First-principles data

Calculations on Al5NPAs3 (R3m) with HSE06 hybrid DFT yield a volume of 20 Å³ per atom.
With rVV10, we obtain for C3H9ClSi (P21/m) (+3% biaxial strain in the (100) plane) a volume of 11 Å³ per atom. In the lab, unstrained C3H9ClSi (P21/m) shows a volume of 11.72 Å³/atom (157 K, diffraction).
Calculations on InNi2Al (P4/mmm) with r2SCAN+rVV10 yield a volume of 13 Å³ per atom.
With optB86b-vdW, we obtain for cubic SrNbO3 (P = 5 GPa) a volume of 13 Å³ per atom. Experimentally, SrNbO3 (Pnma) at ambient pressure has a volume of 13.07 Å³/atom (diffraction).
With r2SCAN+rVV10, we obtain for ScPd5As (No. 123) a volume of 16 Å³ per atom.
Calculations on GaAlPAs (P3m1) (+3% biaxial strain in the (0001) plane) with WC yield a volume of 23 Å³ per atom.
Calculations on ScTi2As (No. 63) with MACE-MPA-0 (machine-learned potential) yield a volume of 18 Å³ per atom.
Calculations on KBiSeTe (R3m) with r2SCAN meta-GGA yield a volume of 34 Å³ per atom.